Calculations on RbNa2P (rubidium sodium phosphide) [Pmmn] (same cell size and shape as CsNa2P) with PBEsol (remark: without LO-TO splitting) yield a highest-frequency Γ mode without LO–TO splitting of 218 cm-1.

Calculations on the La-Ag-Ga-Al compound LaAgGa2Al [Imm2] with PBEsol yield an aggregate compressional wave velocity VP of 4.542 km s⁻¹, a polycrystalline shear wave velocity of 2.489 km s⁻¹ and a Debye temperature ΘD from the average sound velocity of 303.6 K.

With PBEsol, we obtain for BaSr2W2O9 (barium strontium tungsten oxide) [R3m] a max. Γ phonon freq. (computed cell) of 881.1 cm-1.

Calculations on the V-Cu compound VCu2 [P6/mmm] with PBEsol yield a formation energy per atom of 0.06 eV/atom.

With PBEsol, we obtain for CdZn2SSe2 [I-4m2] a hole conductivity effective mass (directional harmonic mean) of 0.230 m₀, a Hill-averaged shear modulus GH of 23.69 GPa, a Young's modulus (Voigt–Reuss–Hill average) of 63.33 GPa, an elastic modulus C11 of 103.0 GPa and an elastic modulus C12 of 34.18 GPa.

With HSE12s+SOC, we obtain for the Ca-Y-Pt compound CaY2Pt3 [P4/mmm] a density of electronic states g(E) within roughly 0.2 eV on either side of the Fermi level of 0.440 states/eV per atom.

Calculations on Ta2Ge (tantalum germanide) [I4/mmm] with PBEsol yield a phonon-limited in-plane resistivity ρab at 300 K of 24.87 micro-ohm cm, a phonon-limited resistivity along the c axis at 300 K of 15.00 micro-ohm cm, an e-ph coupling constant of 0.427 and a mean free path le of conduction electrons at 300 K of 6.122 nm. When Ta2Ge (phase not stated) is measured, the resistivity is 330 μΩ cm (298 K).

With HSE06, we obtain for TiSnO4 (titanium tin oxide) [I-4m2] (biaxial ε∥ = +3%, (001) plane) a calculated min. direct gap of 4.129 eV.

Calculations on Mg2Pb2SnS5 [R3m] (at 2 GPa) with HSE06 yield a calculated band gap Eg of 0.62 eV.

Calculations on SrAgGe3 (strontium silver germanide) [I4mm] with r2SCAN yield a wavenumber of the lowest-lying optical phonon at the Brillouin zone centre (negative if imaginary) of 71.98 cm-1.

With r2SCAN, we obtain for TiWS2Te2 [P-6m2] (uniaxial [11-20] strain of +2%) a calculated band gap Eg of 0.00 eV.

Calculations on HfTiMoPd [P4mm] with rSCAN (remark: doubtful: it includes the strain energy of another functional's geometry) yield a formation energy per atom of -0.45 eV/atom.

Calculations on the Ni-Al compound NiAl2 [Fm-3m] with PBEsol yield a volume per atom of 14.9 Å3/atom.

Calculations on Ga2Al2In3P7 (gallium aluminum indium phosphide) [Imm2] with r2SCAN yield an electron band mass of 0.39 m₀.

Calculations on ZrRuCoP2 (zirconium ruthenium cobalt phosphide) [I-4m2] with PET-OMat-S (machine-learned potential) (remark: without LO-TO splitting) yield a highest-frequency Γ mode without LO–TO splitting of 500 cm-1.

With HSE06, we obtain for Ti4WIr3 [I4/mmm] (remark: doubtful: it includes the strain energy of another functional's geometry) a formation energy per atom of -0.87 eV/atom.

With r2SCAN, we obtain for Sr2Si3GeO10 [P-1] a wavenumber of the lowest-lying optical phonon at the Brillouin zone centre (negative if imaginary) of 97.95 cm-1, a direction-averaged optical dielectric constant of 3.238 and a zero-frequency electronic refractive index (directional average) of 1.799.

Calculations on cinnabar (HgS) [P3221] (uniaxial [0001] strain of +1.5%) with rev-vdW-DF2 yield a volume per atom of 24.4 Å3/atom. Experiment gives unstrained HgS (P3221) a volume of 23.55 Å³/atom (diffraction).

Calculations on CaSe3 (calcium selenide) [Aea2] with mTASK yield a hole conductivity effective mass (directional harmonic mean) of 0.640 m₀.

Calculations on rock-salt YN ([001]–[110] shear strain: +3.6%) with HSE06 yield a ⟨dNN⟩ of 2.441 Å, a shortest N nearest-neighbour distance of 2.441 Å and a first-shell N bond distance (max.) of 2.441 Å.

Calculations on Ta2Nb2MoP5 (tantalum niobium molybdenum phosphide) [P-6m2] with HSE06 (remark: doubtful: it includes the strain energy of another functional's geometry) yield a formation energy per atom of -1.04 eV/atom.

With HSE06, we obtain for Rb4AuICl2 [P2/m] a calculated band gap Eg of 3.79 eV.

With r2SCAN, we obtain for Au2ZnSiTe4 [I-4] a volume per atom of 29.2 Å3/atom.

With LAK, we obtain for Zr3Ti6CN2 [C2/m] (remark: doubtful: it includes the strain energy of another functional's geometry) a mixing energy relative to ZrTi2N and ZrTi2C in the Cmmm structure of -2.663 meV/atom.

Calculations on Zr2S3Se [C2/m] with PET-MAD-S 1.6+D3(BJ) (machine-learned potential) yield a volume per atom of 24.0 Å3/atom.

Calculations on CuAgZnSiSe4 [I-4] with r2SCAN yield a hole conductivity effective mass (directional harmonic mean) of 0.300 m₀, a max. Γ phonon freq. (computed cell) of 399.0 cm-1 and a mixing energy relative to Cu2ZnSiSe4 and Ag2ZnSiSe4 in the I-42m structure of 10.18 meV/atom.

Calculations on CdBeSSe [P-4m2] with CAM-B3LYP yield a calculated band gap Eg of 5.51 eV.

With TM, we obtain for Sr3SSe2 [Immm] a volume per atom of 29.3 Å3/atom.

With PET-MAD-S 1.6+D3(BJ) (machine-learned potential), we obtain for K2ThSnSe4 (potassium thorium tin selenide) [P2/m] a compression modulus of 35 GPa.

With WC, we obtain for Pb3SnS4 (lead tin sulfide) [Amm2] a calculated band gap Eg of 0.76 eV.

Calculations on KLaO2 [P63/mmc] with LDA (remark: without LO-TO splitting) yield a highest-frequency Γ mode without LO–TO splitting of 443 cm-1.

With MN15-L, we obtain for Al4PSb3 [P-4m2] a calculated min. direct gap of 1.172 eV.